dreyerite (BVO), uniaxial strain ∥ [001]: +4.5%
functional: HSE06
calculated energy band gap: 3.65 eV

WVS3Se [P3m1], +0.5% biaxial strain in the (0001) plane
functional: PBEsol+SOC
calculated energy band gap: 0.00 eV

BaNi2Al2 [C2/m], at the lattice parameters of BaNi2Ga2
functional: rSCAN
calculated energy band gap: 0.00 eV

monoclinic zirconium molybdate [C2/c], -2.4% uniaxial deformation along [010], cell otherwise fixed
functional: HSE06
calculated energy band gap: 4.38 eV

Al2WO6 [P-31m]
functional: HSE06
calculated energy band gap: 3.80 eV

TiNb5Al2C4 [P3m1]
functional: HSE06
calculated energy band gap: 0.00 eV

MgLaAgP2 [P3m1], on the lattice of MgLaAuP2
functional: HSE06
calculated energy band gap: 1.23 eV

strontium zinc oxide (SrZnO2) [R-3m], +2.4% biaxial strain parallel to (0001), zero out-of-plane strain
functional: HSE06
calculated energy band gap: 3.72 eV
lab value: SrZnO2 (Pnma): band gap = 3.95 eV (nanostructure, optical absorption edge)

Ti2TaN3 [Immm]
functional: r²SCAN
calculated energy band gap: 0.00 eV

B5N3AsP [Amm2]
functional: HISS+SOC
calculated energy band gap: 0.00 eV

Mo2MnS2Se4 [P3m1]
functional: HSE06
remark: not the ground state
calculated energy band gap: 0.00 eV

AuAg4Sn [C2/m]
functional: HSEsol
calculated energy band gap: 0.00 eV

GaBNP [Pmc2_1], uniaxial strain ∥ [100]: -2.4%
functional: HSEsol
calculated energy band gap: 1.16 eV

CaAg2GaGe [I4mm]
functional: LDA+U
calculated energy band gap: 0.00 eV

BaSiN2 [I-42d], +2.4% biaxial strain parallel to (110), zero out-of-plane strain
functional: GW (G0W0 from r²SCAN)
calculated energy band gap: 3.17 eV
lab value: unstrained BaSiN2 (Cmce): optical gap = 4.1 eV (roughly, at an unstated temperature)

CdHgZn2Se4 [P-42m], on the lattice of CdHgZn2S4
functional: vdW-DF2
calculated energy band gap: 0.20 eV

Ca3Ga2O6 [I4/mmm], at 3 GPa
functional: DD-r²SCANH
calculated energy band gap: 4.71 eV

HgSb2Se2Cl2 [C2/m], +2.4% biaxial strain parallel to (001)
functional: HSE06
calculated energy band gap: 1.32 eV

WMoSe2S2 [P1]
functional: HSE06+D3(BJ)
calculated energy band gap: 1.22 eV
lab value: WMoSe2S2 (alloy, P63/mmc): optical gap = 1.74 eV (nanostructure, UV-Vis absorbance)

Ag2BrCl3 [Pm]
functional: v2-sregTM
calculated energy band gap: 0.00 eV

HfTi2NbN4 [Pmm2], at the lattice parameters of HfZr2NbN4
functional: OFR2
calculated energy band gap: 0.00 eV

HfMnAu4 [C2/m], +4.5% shear strain between [010] and [100]
functional: HISS
calculated energy band gap: 0.00 eV

Cd3Se2Te [Imm2]
functional: HSE06
calculated energy band gap: 1.33 eV

Pd3Ag3Sn2 [P-6m2]
functional: AM05
calculated energy band gap: 0.00 eV

Y4RuAg3 [P4/mmm]
functional: r²SCAN+rVV10
calculated energy band gap: 0.00 eV

MgYAg2 [Fm-3m]
functional: SCAN+rVV10
calculated energy band gap: 0.00 eV

Ca5Sb2OTe [P4/mmm]
functional: HSE06
calculated energy band gap: 1.57 eV

RbKSSe [P3m1]
functional: DD-RSH-CAM
calculated energy band gap: 3.46 eV

Zn5S3SeTe [R3m], +3% biaxial strain parallel to (10-10)
functional: BLYP
calculated energy band gap: 0.00 eV

Be2ScWS3O3 [P1]
functional: HSE06
remark: doubtful: a missing or small moment may come from starting with too little spin, or none
calculated energy band gap: 0.00 eV

TiFe2Co2Au [Imm2]
functional: r²SCAN
remark: doubtful
calculated energy band gap: 0.00 eV

Ti4GaN2S [P-6m2]
functional: HSE06
calculated energy band gap: 0.00 eV